First-principles data

## ZrPt2Si3 (Pmc21)
PET-OMat-S (machine-learned potential) results
volume per atom: 16.4 Å³/atom

## InB2N3 (P3m1)
DFT (PBEsol) results
volume per atom: 8.7 Å³/atom

## Na2LiF3 (P-3m1), +1% biaxial strain in the (0001) plane
PET-OMAD-S (machine-learned potential) results
volume per atom: 11.2 Å³/atom

## CsRbPdIBr5 (Imm2)
PET-OMat-S (machine-learned potential) results
volume per atom: 36.8 Å³/atom

## ZnCd5O6 (P-3m1), external pressure of 5 GPa
MACE-MPA-0+D3(BJ) (machine-learned potential) results
volume per atom: 12.2 Å³/atom

## In2AlYN4 (Pmm2)
DFT (r2SCAN) results
volume per atom: 12.2 Å³/atom

## Pb2TeS (R-3m)
PET-OMat-S (machine-learned potential) results
volume per atom: 31.0 Å³/atom

## Ti4NbZr3Si8 (Pmm2), biaxial ε∥ = +2.4%, (010) plane
PET-MAD-S 1.6 (machine-learned potential) results
volume per atom: 16.7 Å³/atom

## lonsdaleite Ge, biaxial ε∥ = +2.4%, (0001) plane
DFT (LDA) results
volume per atom: 22.7 Å³/atom
lab value: unstrained Ge (Fd-3m): volume 22.64 Å³/atom (298 K, diffraction)

## RhCa2O4 (Cmce)
MACE-MPA-0 (machine-learned potential) results
volume per atom: 12.8 Å³/atom

## CdSnO2 (Cm), Cm atomic arrangement with 100% mixed pairs
PBE+D3(BJ) results
volume per atom: 19.0 Å³/atom

## B2 AgMg (Pm-3m)
SCAN results
volume per atom: 17.5 Å³/atom
lab value: volume 16.85 Å³/atom (diffraction)

## Pb6S3Se2Te (P2/m)
DFT (PBEsol) results
volume per atom: 27.9 Å³/atom

## TiMoN2 (P-3m1), at 10 GPa
MACE-MPA-0 (machine-learned potential) results
volume per atom: 9.7 Å³/atom

## ZrCd3 (I4/mmm)
PET-OMAD-S (machine-learned potential) results
volume per atom: 20.4 Å³/atom
lab value: ZrCd3 (P4/mmm): volume 20.99 Å³/atom (diffraction)

## GaSb
r²SCAN+D4 results
volume per atom: 28.5 Å³/atom